First-principles data

Experimentally, BaNiO3 (P63mc) has a volume of 13.20 Å³/atom (diffraction). When BaNiO3 (space group R-3m) is calculated with r2SCAN+U, the cell volume per atom is 13.0 Å^3/atom. We ran GGA-PBEsol on Zr3Si2C2 (space group P-3m1) and found that its E_f is -0.68 eV per atom. We ran vdW-DF-cx on VMo2Si (space group P42/mmc) and found that its mass density is 8.10 g/cm3, its decomposition energy (negative if stable) is 29 meV atom⁻¹ and its electronic density of states at the Fermi level N(EF) is 0.51 per eV per atom. When BiAlHf2Ti4O16 (space group P2/c) is calculated with r2SCAN+rVV10, the bulk modulus K is 199 GPa. We ran r²SCAN on BaZnSi (space group P4/nmm) and found that its E_f is -0.41 eV per atom. We ran r²SCAN on Ag3Zn4 (space group P63/m) and found that its E_f is -0.03 eV per atom. We ran r2SCAN+rVV10 on KNa3Sr2Te2I4 (space group C2/m) and found that its net magnetization is 0.00 μ_B/atom. When NbGaGe (space group Cmcm) is calculated with BEEF-vdW, the net magnetization is 0.00 μ_B/atom. We ran r²SCAN on Rh5IrSe8 (space group P2/m) and found that its decomposition energy (negative if stable) is 19 meV atom⁻¹ and its electronic density of states at the Fermi level N(EF) is 0.27 per eV per atom. We ran r²SCAN on the (001) CaNd3Ru4O12 surface (space group Pm) and found that its surface energy σ is 1.47 J/m^2. When TlAsTeO6 (space group P-31c) is calculated with r²SCAN, the cell volume per atom is 15.5 Å^3/atom. When the (310) Mg17Zn12 surface (space group I-43m) is calculated with r²SCAN, the surface energy σ is 0.86 J/m^2. When BeZnGaAlSbAsTe2 (space group R3m) is calculated with r2SCAN+rVV10, the E_f is -0.40 eV per atom. When Ba2SnGeO6 (space group Fm-3m) is calculated with HSE, the theoretical band gap is 1.79 eV. We ran r²SCAN on La2Ir2O7 (space group Imma) and found that its E_f is -2.19 eV per atom. We ran derived from the study of a defect (r2SCAN, against HSE06's band edges), and from the study of self-trapping (r2SCAN, with the carrier's self-interaction removed) on Y3ScO6 (space group Ia-3) and found that its energy cost of replacing a hole with a proton is -1.53 eV. When the (20-21) BaPt surface (space group P63/mmc) is calculated with r2SCAN+rVV10, the work function Φ is 2.35 eV. We ran HSE on NaPdVO4 (space group P4122) and found that its theoretical band gap is 2.19 eV. We ran r2SCAN+U on CoOF (space group Pmn21) and found that its cell volume per atom is 10.5 Å^3/atom. When Pd4Pt11Hg2Bi12Te2 (space group R-3m) is calculated with r2SCAN+rVV10, the cell volume per atom is 22.4 Å^3/atom. We ran derived from HSE06, and from the study of doping limits (r2SCAN, against HSE06's band edges) on Mg4InGa7Te16 (space group P1) and found that its width of the Fermi-level window between the doping limits is 0.16 eV. Experimentally, MnSi0.5Ge0.5 (alloy, B20 cubic chiral, P213) has a saturation moment per atom of 0.5 μB (high-field magnetization). When Mn2GeSi (space group P21) is calculated with r²SCAN, the net magnetization is 1.06 μ_B/atom. We ran r2SCAN+rVV10 on Cd9Te7Se2 (space group P-4m2) and found that its mass density is 5.78 g/cm3, its decomposition energy (negative if stable) is 38 meV atom⁻¹ and its cohesive energy is 2.46 eV per atom. We ran r²SCAN on KNaSnS3 (space group Pnma) and found that its theoretical band gap is 1.41 eV. We ran r2SCAN, against HSE06's band edges on the Na interstitial (Na_i) in α-Bi2O3 (space group P21/c) and found that its donor depth below Ec is 0.67 eV, its depth ΔE of the deepest defect level from the closer of Ec and Ev is 0.67 eV and its acceptor level above the VBM is 2.70 eV. When PbCu2O4 (space group I41/a) is calculated with r²SCAN, the G-modulus is 32 GPa and the tensile modulus is 87 GPa. We ran r2SCAN+rVV10 on the (101) surface of LiAg2SbS4 (space group I-4) (remark: may be polar) and found that its surface energy σ is 0.58 J/m^2. When Pt15MoS16 (space group I-4) (double counting: following, kelvin: 600) is calculated with r2SCAN+DMFT at 600 K, paramagnetic, the DMFT gap in the paramagnetic phase is 0.0 eV, the largest long-lived local moment along one axis in paramagnetic DMFT is 3.22 Bohr magnetons and the maximum instantaneous local moment along a single axis (DMFT) is 3.42 Bohr magnetons. We ran r2SCAN+U+rVV10 on the (10-1) Cu2O surface (space group P21/m) (remark: may be polar) and found that its surface energy σ is 1.03 J/m^2. We ran GGA-PBEsol on KNi4P3 (space group P4/mmm) and found that its mass density is 4.94 g/cm3, its decomposition energy (negative if stable) is 37 meV atom⁻¹ and its electronic density of states at the Fermi level N(EF) is 0.64 per eV per atom. When MgZnAlO2(BO3) (space group Pbam) is calculated with r2SCAN, Reuss's bound at 300 K, the BR (300 K, r2SCAN) is 175.2 GPa. When Ca4MgTe3Se2 (space group Immm) is calculated with G₀W₀@r2SCAN (with r2SCAN's spin-orbit coupling added), the theoretical lowest direct G₀W₀ quasiparticle gap including SOC is 3.20 eV and the theoretical energy of the minimum direct gap above Eg in G₀W₀ with SO coupling is 0.14 eV.